Calculated properties

## ordered Sn0.2Si0.8 in #12
r2SCAN results
G_VRH: 56.55 GPa
Young's modulus (Voigt–Reuss–Hill average): 137.9 GPa
VRH Poisson's ratio: 0.219
Vickers hardness predicted by an empirical model: 8.539 GPa
longitudinal acoustic velocity (polycrystalline average): 6.813 km/s

## CaPdN in #123
PBEsol results
average DOS within approximately ±0.2 eV of the Fermi level: 0.500 states/eV per atom
average Fermi velocity: 5.049 10⁵ m/s
ħω_p (directional average): 4.844 eV
basal-plane Drude plasma energy ħω_p: 1.913 eV
unscreened plasma frequency along c: 7.942 eV
orientation-averaged ρλ product: 11.40 10⁻¹⁶ Ω m²

## LaCuZnGa2 in #119
LDA results
mean atomic volume: 17.9 A^3/atom

## LiIn2SbTe2 in #119, +0.75% isotropic strain within the (110) plane
r2SCAN results
lowest optical-branch frequency at the BZ center (negative for an imaginary mode): 39.53 cm⁻¹

## TiNbMoAl5 in #123
HSE06 results
enthalpy of formation: -0.32 eV atom⁻¹

## Ca2BiI in #166
GW (G0W0 from r²SCAN) results
theoretical direct band gap: 1.968 eV

## Au4In7Pd in #215
HSE06 results
mean atomic volume: 23.0 A^3/atom

## Mn3HgTe4 in #1, +3% uniaxial strain parallel to [010]
HSE12s results
theoretical band gap Eg: 1.86 eV

## ordered Ba0.5Ca0.5ZnCd in #164
PBEsol results
mean atomic volume: 26.2 A^3/atom

## IrPt3Sn8 in #221
r2SCAN results
remark: doubtful
average DOS within approximately ±0.4 eV of the Fermi level: 0.333 states/eV per atom
mixing enthalpy with respect to Fm-3m PtSn2 and Fm-3m IrSn2: -20.59 meV atom⁻¹

## Cu2HgPbTe4 in #121
r²SCAN+SOC results
average DOS within approximately ±0.4 eV of the Fermi level: 0.309 states/eV per atom

## ordered Rb0.75Li0.25I2 in #8
r2SCAN results
remark: doubtful
directional harmonic mean hole mass ⟨1/mh*⟩⁻¹: 0.912 m_0

## Cs2TeICl5 in #107
HSE06@PBE results
theoretical band gap Eg: 2.88 eV

## ordered CdS0.25Se0.25Te0.5 in #121
Stillinger-Weber (force field) results
G_VRH: 25.46 GPa
Young's modulus (Voigt–Reuss–Hill average): 64.96 GPa
elastic constant C11: 74.83 GPa
elastic constant C12: 32.49 GPa
elastic constant C13: 35.70 GPa
elastic constant C33: 77.45 GPa

## Ti5Ta in #2
EAM (force field) results
mean atomic volume: 17.9 A^3/atom

## V7Pt in Im-3m
MACE-MPA-0 (machine-learned potential) results
enthalpy of formation: -0.20 eV atom⁻¹

## MgCd5ZnTe7 in #160
PBEsol results
lowest optical-branch frequency at the BZ center (negative for an imaginary mode): 16.43 cm⁻¹

## RhCu3Al4 in P4/mmm
SOGGA results
remark: without LO-TO splitting
highest optical phonon frequency at Γ: 372 cm⁻¹

## TlInCl3 in R3
LDA results
electron effective mass: 0.47 m_0

## ZnSc2GeN4 in I-4
r2SCAN results
electron effective mass: 1.27 m_0

## MgAl2Se4 in #121
TM results
enthalpy of formation: -0.95 eV atom⁻¹

## Li6TePo2 in #71
PBEsol results
directional harmonic mean hole mass ⟨1/mh*⟩⁻¹: 0.374 m_0
G_VRH: 16.57 GPa
Young's modulus (Voigt–Reuss–Hill average): 40.71 GPa
ω_max(Γ) of the simulation cell: 349.2 cm⁻¹
VRH Poisson's ratio: 0.229
longitudinal acoustic velocity (polycrystalline average): 3.209 km/s

## ordered Hf0.5Zr0.5Pd2 in #216
LDA results
remark: doubtful: it includes the strain energy of another functional's geometry
enthalpy of formation: -0.52 eV atom⁻¹

## ZnCd2C3N6 in #12, +1% isotropic strain within the (010) plane
r2SCAN results
lowest optical-branch frequency at the BZ center (negative for an imaginary mode): 84.36 cm⁻¹
ε∞ (isotropic average): 4.263
polarization-averaged long-wavelength refractive index: 2.065

## TaMo6 in #166
HSE06 results
mean atomic volume: 15.7 A^3/atom

## rhombohedral LaGaO3, under 5 GPa
HSE06 results
theoretical band gap Eg: 5.80 eV
experiment: LaGaO3 (Pnma) at ambient pressure: band gap = 4.4 eV

## Cd2B in #164
PET-OMat-S (machine-learned potential) results
mean atomic volume: 16.7 A^3/atom

## rhombohedral BN, under 1.5 GPa
rev-vdW-DF2 results
remark: doubtful: two programs disagree under rev-vdW-DF2
phonon thermal conductivity along the c-axis at 300 K: 12.59 W/m·K
experiment: BN (hexagonal (α-BN), P63/mmc) at ambient pressure: thermal conductivity = 2.9 W/(m K) (along c)

## Ca2IrPtN2 in #47
r2SCAN results
average DOS within approximately ±0.2 eV of the Fermi level: 0.273 states/eV per atom
ħω_p (directional average): 5.469 eV
orientation-averaged ρλ product: 14.13 10⁻¹⁶ Ω m²

## Ba2CdF6 in #164
mBEEF results
remark: doubtful
directional harmonic mean hole mass ⟨1/mh*⟩⁻¹: 2.441 m_0

## NiAs-type RhBi in P63/mmc
PET-OMAD-S (machine-learned potential) results
remark: without LO-TO splitting
highest optical phonon frequency at Γ: 206 cm⁻¹

## Hf3N in #182
WC results
average DOS within approximately ±0.2 eV of the Fermi level: 0.423 states/eV per atom